Calculated properties

| formula | space group | case | experiment | theory | remark | result |
|---|---|---|---|---|---|---|
| Ag₃InF₆ | P2₁/c | - | - | G0W0 with the Bethe-Salpeter equation (from r²SCAN) | - | calculated optical gap E_opt from G_0W_0 plus the Bethe-Salpeter equation 2.97 eV; G0W0-BSE energy of the first direct exciton 2.97 eV; calculated excitonic binding energy entering the optical bandgap 0.71 eV |
| Ag₂HgGeSe₂S₂ | Pc | - | - | DFT (r2SCAN) | - | high-frequency dielectric constant ε∞ (r2SCAN) 8.36 |
| Hf6ON2 | P-31m | - | - | DFT (r2SCAN) | - | formation energy from the elements -1.5 eV/atom |
| Cs₂PbBr₆ | Fm3̄m | - | - | r²SCAN+rVV10 | - | volume per atom 36 Å^3/atom |
| V₁₂FeGe₃ | Pmmm | - | - | DFT (r2SCAN) | - | net magnetic moment μ 0.0 Bohr magnetons per atom |
| BiSbTe₃ | R3m | - | - | r²SCAN+rVV10 | - | ρ_calc 6.98 g/cm^3; signed distance to the hull of all other phases (positive above) 2 meV atom⁻¹; cohesive energy 2.77 eV/atom |
| NiOsSb4 | P2/m | (110) surface | - | DFT (r2SCAN) | - | DFT-r2SCAN adsorption energy of atomic hydrogen -0.53 eV; DFT-r2SCAN adsorption energy of atomic oxygen 1.10 eV; E_ads(H) − E_ads(O) (r2SCAN) -1.63 eV |
| mercury(II) metavanadate | Pbcn | - | - | r²SCAN+rVV10 | - | formation energy from the elements -2.1 eV/atom |
| Ag₂ZnGeTe₃S | Cm | (111̄) face | - | band alignment (HSE06, as a correction to r²SCAN+rVV10) | - | CBM energy above the H⁺/H₂ level at pH 7 (HSE06) -0.65 eV; VBM offset below the O₂/H₂O redox level at pH 7 (HSE06) 0.02 eV; min(HER margin, OER margin) at pH = 7 (HSE06, most stable surface) -0.65 eV |
| rock-salt lead polonide | - | (331) face | - | r²SCAN+rVV10 | - | surface energy σ 0.4 J/m^2 |
| hexagonal close-packed zinc metal | - | (101̄0) face | Zn (P63/mmc): mean surface energy = 0.83 J/m² (solid at melting point) | DFT (r2SCAN) | - | surface energy σ 0.8 J/m^2 |
| Cs₃Ca₂Cl₇ | I4/mmm | - | - | DD-r²SCANH with spin-orbit coupling | - | calculated E_gap 8.6 eV |
| Bi₂S | P3̄m1 | - | - | r²SCAN+D4 | - | elastic shear modulus 18 GPa; Young's modulus 46 GPa |
| La₁₁Au₁₂SnBi₁₆ | P4̄ | - | - | HSEsol | - | net magnetic moment μ 0.0 Bohr magnetons per atom |
| Ho₂Mn₂Co₁₅ | R3̄m | - | - | DFT (r2SCAN) | 4f moments left out | net magnetic moment μ 1.7 Bohr magnetons per atom |
| germanium-II | - | - | - | DFT (r2SCAN) | - | net magnetic moment μ 0.0 Bohr magnetons per atom |
| Ho₂Ni₂Bi | Cmmm | - | - | DFT (r2SCAN) | - | formation energy from the elements -0.6 eV/atom |
| Pb7Sn8NbTe16 | Cm | - | - | r²SCAN+rVV10 | the magnetic order is undecided | net magnetic moment μ 0.1 Bohr magnetons per atom |
| Zr₃Pt₄Sb₄ | I4̄2m | (112) face | - | DFT (r2SCAN) | may be polar | surface energy σ 1.5 J/m^2 |
| calciotantite (CaTa₄O₁₁) | - | - | - | a hybrid's calculation of manganese's light (HSE06 ΔSCF on r²SCAN+U's structure, scaled to measurement) | - | emission energy Eem of Mn²⁺ 2.061 eV |
| Hf₁₄ZrWO₃₂ | P1 | (101) face | - | DFT (r2SCAN) | - | surface energy σ 1.6 J/m^2 |
| Cu8Ga7ZrO16 | P1 | - | - | DFT (r2SCAN) | - | ρ_calc 5.79 g/cm^3; signed distance to the hull of all other phases (positive above) 240 meV atom⁻¹; cohesive energy 4.62 eV/atom; D(EF) 0.05 per eV per atom |
| La₃Ni₆Al₂ | Im3̄m | - | - | DFT (r2SCAN) | - | volume per atom 17 Å^3/atom |
| Ti₃SnC₂ | P6₃/mmc | - | - | DFT (LDA) | - | bulk elastic modulus 184 GPa |
| Bi₁₂SnO₂₀ | I23 | - | - | hybrid DFT (HSE06) | - | Nv*K* (electrons, HSE06) 2.3; HSE06 electron effective mass along the lightest direction 0.99 m_e; HSE06 conduction-band effective mass in the heavy-mass direction 0.99 m_e; smallest HSE06 direct gap between the first and second conduction bands near the band edge 0.00 eV; assured electron complexity factor (HSE06) 2.3; assured m*_DOS,e (HSE06) 1.72 m_e |
| CeIr₂B | I4₁/amd | (001) face | - | DFT (r2SCAN) | - | workfunction 4.1 eV |
| La₁₂BiSb₃O₂₈ | C2/m | - | - | r²SCANh | - | calculated electronic band gap Eg with SOC included 3.52 eV; ρ_calc 6.72 g/cm^3; signed distance to the hull of all other phases (positive above) 2 meV atom⁻¹ |
| ZrTa₃B₄ | Pmm2 | - | - | DFT (r2SCAN) | - | ρ_calc 11.96 g/cm^3; signed distance to the hull of all other phases (positive above) 25 meV atom⁻¹; cohesive energy 7.63 eV/atom; D(EF) 0.22 per eV per atom |
| In₃Te₄ | P3̄m1 | (0001) face | - | r²SCAN+rVV10 | - | surface energy σ 0.1 J/m^2 |
| Sc₆Bi₅Te | C2/m | (131) face | - | DFT (PBEsol) | - | workfunction 4.0 eV |
| Sc₂Pd₅Ge₃ | Cmc2₁ | neutral scandium vacancy defect (Vac_Sc), Sc-rich growth conditions | - | DFT (r2SCAN) | - | defect formation enthalpy ΔHf 3.0 eV |
| Rh₇Pt₃ | C2/m | - | - | DFT (r2SCAN) | - | DFT-r2SCAN adsorption energy of atomic oxygen 0.12 eV; energy of adsorption of CO (r²SCAN meta-GGA) -2.18 eV; r2SCAN adsorption energy of O relative to that of CO 2.303 eV |